Computed values

## Ba5C2F2 (R-3m)
DFT-r2SCAN results
formation energy from the elements: -1.31 eV/atom

## ScSb3S6 (P2_1/m)
r2SCAN+rVV10 results
formation energy from the elements: -0.75 eV/atom

## Mo2O2BrCl5 (P2_1)
r2SCAN+U+rVV10 results
formation energy from the elements: -1.21 eV/atom

## Tc3Sr2BaO9 (P6_3/mmc)
DFT-HSE06 results
formation energy from the elements: -2.24 eV/atom

## NbZr2SrN5 (Pbca)
DFT-r2SCAN results
formation energy from the elements: -1.57 eV/atom

## MnLiO2 (C2/c)
r2SCAN+U results
formation energy from the elements: -2.14 eV/atom
expt.: MnLiO2 (Pmmn): formation enthalpy -839.4 kJ/mol (powder, 300 K)

## Sn2MgY3 (Pmmn)
DFT-r2SCAN results
formation energy from the elements: -0.69 eV/atom

## Ti9N (P-3m1)
DFT-r2SCAN results
formation energy from the elements: -0.38 eV/atom

## CuSe (P4/nmm), spin polarization neglected
r2SCAN+rVV10 results
formation energy from the elements: -0.12 eV/atom
expt.: CuSe (α, P63/mmc): formation enthalpy -39.5 kJ/mol, or -0.205 eV/atom (298.15 K, direct synthesis calorimetry)

## BeAg2Cs2As2 (C2/m)
DFT-r2SCAN results
formation energy from the elements: -0.36 eV/atom

## AgPdNbO4 (Ama2)
DFT-r2SCAN results
formation energy from the elements: -1.60 eV/atom

## OsThSiO (P4/nmm)
DFT-r2SCAN results
formation energy from the elements: -1.93 eV/atom

## BaCu2O2 (I41/amd)
r2SCANh results
formation energy from the elements: -1.52 eV/atom

## Ta3N4 (C2/c)
DFT-r2SCAN results
formation energy from the elements: -1.31 eV/atom

## Mn4VTa (F-43m)
DFT-r2SCAN results
formation energy from the elements: 0.02 eV/atom

## VO2(M1) (P2_1/c)
r2SCAN+U+rVV10 results
formation energy from the elements: -2.46 eV/atom
expt.: formation enthalpy -342 kcal/mol for V2O4 (298 K)

## Y2TaO5 (P42/m)
DFT-r2SCAN results
formation energy from the elements: -3.51 eV/atom

## Zn4As2Se (P-4m2)
r2SCAN+rVV10 results
formation energy from the elements: -0.37 eV/atom

## OsFe3Na4O12 (P-1)
r2SCAN+U results
formation energy from the elements: -1.44 eV/atom

## Nd2PdGeRu2O12 (P312)
r2SCAN+rVV10 results
formation energy from the elements: -1.92 eV/atom

## Fe5AsN4 (Pmm2)
r2SCAN+rVV10 results
formation energy from the elements: -0.12 eV/atom

## BaPdSc2O6 (P-31m)
DFT-r2SCAN results
formation energy from the elements: -2.71 eV/atom

## PtHf4Si5 (Pmmm), spin polarization neglected
DFT-r2SCAN results
formation energy from the elements: -0.80 eV/atom

## ThCr2Si2-type SrCo2Si2 (I4/mmm)
DFT-r2SCAN results
formation energy from the elements: -0.46 eV/atom